Computed values

crystal & space group & case & functional & result & observed \\
\hline
Ag3SbO4 & R3c & - & DFT (r2SCAN) & density of electronic states g(E) within roughly 0.4 eV on either side of the Fermi level 0.363 states/eV per atom & - \\
rock-salt CdSe & - & - & DFT-PBEsol & volume 22.4 Å3/atom & CdSe (P63mc): volume 28.05 Å³/atom (diffraction) \\
Na4SeS & P4/mmm & - & PET-OMat-S (machine-learned potential) & volume 25.2 Å3/atom & - \\
Zn2CdMg2Se5 & R3m & +0.5% (0001) biaxial strain & GW (G0W0 from r2SCAN) & calculated lowest direct bandgap 2.425 eV & - \\